First-principles data

Task: estimate the LDA result for a sheet of 3R-MoSSe (R3m) (1 layer).
Answer: ΔH_f -0.87 eV atom⁻¹

Q: What does LDA give for the (100) surface of MnCoSi (Pnma) (11.2 Å film)?
A: The near-Fermi-level density of states (DOS, window half-width ≈ 0.2 eV) is 0.918 states/eV per atom, the spin polarisation near the Fermi level is -17.28 % and the maximum spin magnetic moment on a single atom is 3.232 μB.

Q: What does r2SCAN give for HfTiC(010) surface (Cmmm) (film 7.6 angstroms in thickness)?
A: The surface energy is 2.71 J m⁻².

Q: What does SevenNet-l3i5 (machine-learned potential) give for BaSrTiSnO6 (I-4)?
A: The ΔH_f is -2.65 eV atom⁻¹.

Task: estimate the PBEsol result for neutral V_Ta in TaMoN2 (P-3m1) (36-atom supercell).
Answer: average outward relaxation of the first-neighbor shell around the defect 0.021 Å and largest displacement of a host atom 0.111 Å

Q: What does revTPSS give for neutral O_i in Ti5C2N3 (R-3m) (supercell size: 40 atoms, reference: pure elements) (remark: doubtful: it includes the strain energy of another functional's geometry)?
A: The defect formation energy is 3.05 eV.

Q: What does PBE0 give for kesterite-type Cu2ZnGeSe4 (remark: doubtful: the step to a band edge, which was taken from another method's bands, may not hold here)?
A: The calculated largest eigenvalue gap in the neighborhood of the Fermi level is 1.674 eV and the calculated ε(lowest unoccupied) − ε(highest occupied) is 1.674 eV.
In the lab, it shows a band gap of 1.38 eV (powder, diffuse reflectance).

Task: estimate the HSE06@PBE result for Si-I(110) surface (d_slab = 3.8 Å, hydrogen termination).
Answer: calculated energy gap 2.87 eV
Measurements on bulk Si (diamond cubic, Fd-3m) find a band gap of 1.1 eV.

Task: estimate the LDA result for In3Al3Sb5P (Cm).
Answer: mixing enthalpy with respect to R3m InAlSb2 and R3m InAlP2 11.77 meV atom⁻¹

Task: estimate the HSE06 result for neutral Hf_Zr in a sheet of HfZrS4 (36-atom supercell).
Answer: conduction band minimum below the vacuum level 5.07 eV

Q: What does LDA give for HfTiGe2Si2(110) surface (F222) (film 6.5 angstroms in thickness)?
A: The near-Fermi-level density of states (DOS, window half-width ≈ 0.2 eV) is 0.477 states/eV per atom.

Q: What does MACE-MPA-0 (machine-learned potential) give for ScAlO3 perovskite(001) surface (film 9.8 angstroms in thickness)?
A: The surface energy is 1.59 J m⁻².

Q: What does PBEsol give for a film with its surfaces parallel to the (11-20) planes of NbB2 (thickness of about 9 Å, with substitution of the outermost Nb by Ta)?
A: The E_vac − E_F is 4.86 eV.

Q: What does RPBE give for neutral V_Ta in Ta2NbSi6 (C222) (36-atom supercell)?
A: The near-Fermi-level density of states (DOS, window half-width ≈ 0.4 eV) is 0.295 states/eV per atom.

Task: estimate the PBEsol result for alpha-ZrSi(100) surface (film 3.5 angstroms in thickness).
Answer: E_vac − E_F 3.11 eV

Q: What does PBEsol give for TiWAsP(010) surface (Imm2) (film 5.0 angstroms in thickness)?
A: The surface energy is 2.44 J m⁻².

Q: What does PBE0@PBE give for Zn3SSeTe(11-20) surface (P3m1) (film 8.1 angstroms in thickness)?
A: The conduction band minimum below the vacuum level is 2.94 eV.

Q: What does PBE give for neutral Al_Ga (site 2 of 2) in InGa2Al3N6 (Cm) (supercell size: 36 atoms, reference: pure elements)?
A: The defect formation energy is -1.89 eV.

Q: What does PBEsol give for MgAg6Zn (P4/mmm)?
A: The near-Fermi-level density of states (DOS, window half-width ≈ 0.4 eV) is 0.286 states/eV per atom.

Q: What does PW91 give for the (11-20) surface of TaNbN (P3m1) (4.6 Å film)?
A: The E_vac − E_F is 3.06 eV.

Task: estimate the PBEsol result for Ge3Si(11-20) surface (P3m1) (d_slab = 5.9 Å, hydrogen termination).
Answer: E_vac − E_VBM 5.00 eV

Task: estimate the PBE result for FeIr3 (Pm-3m) (remark: doubtful).
Answer: calculated energy gap 0.00 eV

Task: estimate the r2SCAN result for neutral V_Pb in Na2CdPb (F-43m) (supercell size: 32 atoms, reference: pure elements) (remark: doubtful: it includes the strain energy of another functional's geometry).
Answer: defect formation energy 1.34 eV

Task: estimate the MACE-MPA-0 (machine-learned potential) result for ScInGaAlO6 (Cm).
Answer: compression modulus 126 GPa